Calculated properties

Crystal	Space group	System	experiment	Functional	Remark	Result
MgCN2	R-3m	-	-	DFT (PBE)	-	m$_{h}$* (harmonic average over directions) 1.218 m0
ordered W$_{0.4}$Mo$_{0.6}$N	P-6m2, hexagonal	+1.6% uniaxial strain along [0001]	-	DFT (PBE)	-	cell length a 2.859 angstrom; c-axis length 14.63 angstrom; crystal density 11.63 g cm⁻³; mean nearest-neighbour distance 2.185 angstrom; distance from nitrogen to the closest atom in its first coordination shell 2.164 angstrom; maximum distance from N to its first-shell neighbors 2.260 angstrom
Cu$_{5}$Co$_{3}$	P-6m2, hexagonal	-	-	EAM (force field)	-	Voigt–Reuss–Hill shear modulus 18.03 GPa; isotropic Young's modulus in the Voigt–Reuss–Hill (VRH) scheme 51.73 GPa; C$_{11}$ 159.1 GPa; C$_{12}$ 150.3 GPa; C$_{13}$ 72.46 GPa; C$_{33}$ 282.1 GPa
Rb$_{6}$BiAs	P4/mmm, tetragonal	at 1.5 GPa	-	PBE+D3	-	calculated energy gap 0.4 eV
ordered Ge$_{0.375}$Si$_{0.625}$	Pm, monoclinic	-2.4% uniaxial strain along [100], other dimensions held	-	Tersoff (force field)	-	elastic strain energy 6.499 meV/atom; stress along the uniaxial loading direction (positive for tension) -4.147 GPa
Ba$_{2}$MnCrO$_{6}$	P4/mmm, tetragonal	-	-	r2SCAN meta-GGA	not the ground state; doubtful: it includes the strain energy of another functional's geometry	enthalpy of formation -2.5 eV/atom
AuBiF4	Cmmm	-	-	rev-vdW-DF2	-	cell volume per atom 19 Å³/atom
B1 NaBr	-	-	volume 26.64 Å³/atom (diffraction)	r²SCAN+SOC	-	cell volume per atom 26 Å³/atom
SiS2-type BeCl$_{2}$	-	+2% biaxial strain in the (100) plane, other dimensions held	-	DFT-LDA	-	electron band mass 0.36 m0
marcasite FeS2	Pnnm	-	volume 13.61 Å³/atom (diffraction)	PET-OMAD-S (machine-learned potential)	-	cell volume per atom 13 Å³/atom
ordered ZnSn$_{0.5}$Si$_{0.5}$O$_{3}$	R3, rhombohedral	+1.2% biaxial strain in the (0001) plane	-	rigid-ion Morse (force field)	-	elastic strain energy 3.831 meV/atom; average in-plane stress (tensile positive) 4.927 GPa
InBP$_{2}$	R3m, rhombohedral	-	-	PET-OMat-S (machine-learned potential)	-	C$_{44}$ 46.78 GPa; Poisson's ratio (Hill) 0.265; H$_{V}$ (empirical estimate) 6.768 GPa; longitudinal acoustic velocity (polycrystalline average) 5.738 km s⁻¹; polycrystalline shear wave velocity 3.244 km s⁻¹; Debye temperature from elastic constants 407.7 K